DFT results

crystal, space group, case, functional, remark, CBM depth below vacuum [eV], experimental value
LaYO3, P-3m1, "(11-20) surface, 7.5 Å film", DFT (PBE), -, 1.27, -
NbCoO4, "C2/m, #12", "(100) facet, film thickness 11.5 Å", DFT (PBE), -, 6.67, -
TiHfSi2Te8, -, two-dimensional structure, PBEsol0, -, 3.62, -
β-NbNO, -, "(001) facet, film thickness 10.2 Å", DFT (PBEsol), -, 5.33, -
WSeTe, -, two-dimensional structure, PW91, doubtful, 3.87, -
ordered Cd0.5Zn0.5F2, "Cmmm, #65", "(100) facet, film thickness 13.9 Å", DFT (PBE), -, 5.87, -
Cd2SSe, Pmc21, "(010) surface, 21.9 Å film", PBEsol+D3(BJ), -, 4.60, -
zinc blende hafnium(IV) carbide, -, "(110) facet, film thickness 7.1 Å", DFT (PBEsol), -, 3.06, -
ordered Cd0.5Zn0.5S, "R3m, #160", "(11-20) facet, film thickness 7.9 Å", DFT (PBE), -, 4.01, -
Ga3P2As, "I-4m2, #119", "(100) facet, film thickness 5.8 Å", HSE06@PBE, -, 4.78, -
ordered W0.5Mo0.5S2, -, two-dimensional structure, DFT (PBE), -, 4.14, -
CsRbAu2Se2, -, "(010) film, about 11 Å thick (on the ordered crystal's own axes), with Ag for the outermost Rb", RPBE, -, 3.36, -
WMoO4Br4, Pm, "sheet, 1 layer", HSE06@PBE, -, 5.40, -
HfTiS4, Cmmm, "(010) surface, 16.8 Å film", r2SCAN meta-GGA, -, 6.08, -
α-Ga2O3, R-3c, "(0001) surface, 9.0 Å film", DFT-LDA, -, 4.22, Ga2O3 (β): electron affinity = 4 eV (bulk)
Hg2Cd2SeTe3, "R3m, #160", "(11-20) facet, film thickness 11.6 Å", DFT (PBE), -, 4.56, -
Al2In3As4Sb, "R3m, #160", "(11-20) facet, film thickness 6.5 Å", DFT (PBE), -, 4.57, -
GaN (gallium mononitride), -, "(110)-oriented slab, thickness ≈ 10 Å, In substituted for the outermost Ga", DFT (PBEsol), -, 4.57, -
ordered InSe0.5S0.5, "P6_3mc, #186", "two-dimensional structure, 2-layer stack", r²SCAN+D3(BJ), doubtful, 4.71, -
Ga2InAs3, "Cmc2_1, #36", "(010) facet, film thickness 3.5 Å", DFT (PBEsol), -, 3.61, -
zinc-blende GaP, F-43m, "(110) surface, 17.3 Å film", DFT (PBE), -, 4.16, "electron affinity = 3.74 eV ((110) face, photoemission ionisation energy less the band gap)"
TiCl3 (titanous chloride), -, "Sn-on-Ti substitution in a sheet, 12.5% Sn-doped", RPBE, -, 5.09, -
InAl2P3, Imm2, "(010) surface, 5.9 Å film", PBE+D3(BJ), -, 5.22, -
ordered Si0.5Ge0.5, "R-3m, #166", "(0001) facet, H-terminated 12.9 Å slab", DFT (PBE), -, 3.65, -
ordered GaSe0.5S0.5, "P3m1, #156", "two-dimensional structure, 1-layer slab", r²SCAN+D4, doubtful, 3.75, -
beta-trisilicon tetranitride, -, "(0001) facet, film thickness 7.3 Å", PBE+D3, -, 3.97, Si3N4 (amorphous): electron affinity = 2.1 eV
wurtzite CdSe, P63mc, "(10-10) surface, 3.7 Å film", HSE06@PBE, -, 3.59, "CdSe (hexagonal, P63mc): electron affinity = 4.95 eV"
WMoTe4, Cm, "sheet, 4 layers", r2SCAN meta-GGA, doubtful, 3.96, -
Na3AsS4 (sodium tetrathioarsenate), "P-42_1c, #114", "(001) facet, film thickness 14.4 Å", rev-vdW-DF2, -, 4.44, -
CdI2 (cadmium diiodide), -, two-dimensional structure, rSCAN, -, 3.91, -
NaCl (common salt), -, "(001)-oriented slab, thickness ≈ 14 Å, Li substituted for the outermost Na", DFT (PBEsol), -, 2.27, -
germanium-IV, -, "(110) facet, H-terminated 4.9 Å slab", DFT (PBEsol), -, 3.44, -